Computed values

Sr3VO4 (Pm-3m, no. 221) | revPBE | largest spin moment on one atom 2.628 μB
δ-Ni2Al3 (P-3m1, no. 164) | r2SCAN meta-GGA | density of states within about 0.2 eV of the Fermi level 0.236 states/eV per atom
TiMoS2Se2 (P3m1, no. 156), +4.5% isotropic strain within the (0001) plane | rVV10 | strain normal to the (0001) plane -2.341 %
BaAlGeH (P3m1), -2.25% uniaxial strain along [0001] | PBE0@PBE | computed band gap 1.6 eV
MgSnN2 (R3m), on the lattice of MgGeN2 | PET-OMAD-S (machine-learned potential) | lowest optical phonon at the zone centre (negative if imaginary) 85.72 cm⁻¹
WReS2Se2 (P-6m2, no. 187), +1.5% isotropic strain within the (0001) plane | r2SCAN+D3(BJ) | volume 19 Å³/atom
Mo3ReS4Te4 (Pm, no. 6), at p = 0.5 GPa | r2SCAN+D3(BJ) | longest distance from S to its first shell of neighbours 2.601 Å | change in volume -1.139 %
Ba2BeO3 (Cmce, no. 64) | MACE-MPA-0 (machine-learned potential) | shear modulus (Hill average) 36.11 GPa | Young's modulus (Hill average) 94.20 GPa | Poisson's ratio (Hill average) 0.304 | longitudinal speed of sound in a polycrystal 4.758 km/s | transverse speed of sound in a polycrystal 2.523 km/s | elastic Debye temperature 331.9 K
Ba3NAs (Pm-3m, no. 221), +1% axial strain in the [111] direction | r2SCAN meta-GGA (remark: without LO-TO splitting) | top optical phonon 118 cm-1
Pb2GaSbO6 (P4/mmm, no. 123), +2.25% axial strain in the [110] direction | DFT-LDA | computed smallest direct gap 0.241 eV
Mg7SeTe6 (R-3m, no. 166), +2.4% (0001) biaxial strain, out-of-plane dimension fixed | DFT (PBE) | mean electron mass 0.22 m_e
AgBiSeTe (R3m, no. 160), +1.2% isotropic strain within the (11-20) plane | DFT (PBEsol) | volume 32 Å³/atom
CO2 (I-42d) | DFT (PBE) | volume 8 Å³/atom; vs experiment: CO2 (Pa-3): volume = 14.82 Å³/atom (150 K, diffraction)
Fe2Pt3PdNi2 (Pmm2) | SevenNet-0 (machine-learned potential) | energy of formation -0.1 eV/atom
lead-tin yellow type I (Pb2SnO4) (P42/mbc, no. 135), -2.4% isotropic strain within the (100) plane | DFT (PBE) | volume 18 Å³/atom
SiO2 (Imma, no. 74) | DFT (PBEsol) | computed band gap 5.5 eV; vs experiment: SiO2 (quartz, P3121): band gap = 9.0 eV (approximate)
hexagonal FeGe (P6/mmm, no. 191) | PW91 | net moment 0.7 μB/atom; vs experiment: FeGe (B20, P213): saturation moment per atom = 0.5 μB (bulk, field-saturated helimagnet)
Ni5V2Ge5 (Cmcm) | DFT (PBE) | lattice constant a 5.045 Å | lattice constant b 10.32 Å | lattice constant c 12.45 Å
GaAl4As5 (R3m) | TPSS (remark: doubtful: it includes the strain energy of another functional's geometry) | energy of formation -0.5 eV/atom
Ru5Co (P-3m1, no. 164), +3% (0001) biaxial strain, out-of-plane dimension fixed | DFT (PBE) | mean distance to the nearest neighbour 2.639 Å | shortest distance from Co to its first shell of neighbours 2.603 Å | longest distance from Co to its first shell of neighbours 2.785 Å
Ta6MnCoC8 (C2/m, no. 12), +2% isotropic strain within the (100) plane | DFT (PBEsol) | longest distance from Co to its first shell of neighbours 2.067 Å | strain normal to the (100) plane -1.759 %
HgPbF6 (P4/mmm, no. 123) | PBE+D3(BJ) | density of states within about 0.2 eV of the Fermi level 0.131 states/eV per atom
TiSn2S4Se2 (P3m1) | r2SCAN+D3(BJ) | lattice constant a 3.635 Å | lattice constant c 17.90 Å | density 4.633 g/cm³ | mean distance to the nearest neighbour 2.552 Å | shortest distance from Ti to its first shell of neighbours 2.448 Å | longest distance from Ti to its first shell of neighbours 2.595 Å
CsKSnCl6 (F-43m, no. 216), -1.6% axial strain in the [001] direction | WC | mean electron mass 0.60 m_e
Li5PS4Cl2 (Amm2, no. 38) | DFT (PBEsol) | density 2.029 g/cm³ | mean distance to the nearest neighbour 2.218 Å | lattice constant a 7.132 Å | lattice constant b 10.27 Å | lattice constant c 5.917 Å | mean distance from the Li site to its first shell of neighbours 2.431 Å
dyscrasite (Ag3Sb) (Pmm2, no. 25), +1% isotropic strain within the (001) plane | DFT (PBEsol) | density of states within about 0.2 eV of the Fermi level 0.275 states/eV per atom | mean in-plane stress, positive in tension 1.110 GPa
LiSc (P4mm, no. 99) | DFT-LDA | computed band gap 0.0 eV
perovskite CsCdF3 | DFT (PBE) | volume 19 Å³/atom
wurtzite AlAs, at the lattice parameters of GaAs | DFT (PBE) | shear modulus (Hill average) 38.56 GPa | Young's modulus (Hill average) 96.59 GPa | elastic constant C11 122.0 GPa | elastic constant C12 42.94 GPa | elastic constant C13 29.43 GPa; vs experiment: unstrained AlAs (F-43m): shear modulus = 44 GPa, Young's modulus = 116 GPa
Sr2MnCoO6 (P4/mmm, no. 123) | SevenNet-l3i5 (machine-learned potential) (remark: without LO-TO splitting) | top optical phonon 478 cm-1
orthorhombic CaCl2 (Pnnm, no. 58) | PW91 | energy of formation -2.6 eV/atom; vs experiment: formation enthalpy = -795.8 kJ/mol (hydrophilite, 298.15 K)
CdCl2 (Pbcn) | r2SCAN meta-GGA | energy of formation -1.3 eV/atom; vs experiment: CdCl2 (C19, R-3m): formation enthalpy = -391.5 kJ/mol (298.15 K)